First-principles data

Formula, Symmetry, System, expt., Functional, Result
Ba2O6TiZr, "Amm2, No. 38", "biaxial ε_∥ = -2%, (100) plane", "unstrained Ba2O6TiZr (alloy, Pm-3m): band gap 3.3 eV (diffuse reflectance)", HSEsol, calculated energy band gap 4.1 eV
FeGa2LaPt, "I-4m2, No. 119", -, -, MACE-MPA-0 (machine-learned potential), incompressibility 79 GPa
Al6NbTa, "C2/m, No. 12", -, -, DFT-r2SCAN, average volume per atom 16 A^3/atom
BaO2SSn, "P4/mmm, No. 123", at p = 6 GPa, -, DFT (LDA), calculated energy band gap 0.0 eV
HfO8Ti2W, "Pmm2, No. 25", "biaxial ε_∥ = -0.75%, (001) plane", -, DFT-PBEsol, "near-Fermi-level density of states (DOS, window half-width ≈ 0.4 eV) 0.138 states/eV per atom; strain-induced change in total energy 1.043 meV atom⁻¹; mean in-plane stress σ_∥ (positive = tensile) -1.315 GPa"
Mn2TeSe, P3m1, spins alternating (11-20) planes, -, HSE03, largest local spin magnetic moment μ_spin 4.397 μ_B
AlAsGaSb, "R3m, No. 160", under +4.5% shear between [0001] and [1-100], -, DFT-PBEsol, strain-induced change in total energy 4.637 meV atom⁻¹; τ 1.257 GPa
TaSiAs, P4/nmm, -0.5% biaxial strain in the (001) plane, -, DFT-PBEsol, ε_zz (z normal to the (001) plane) 0.262 %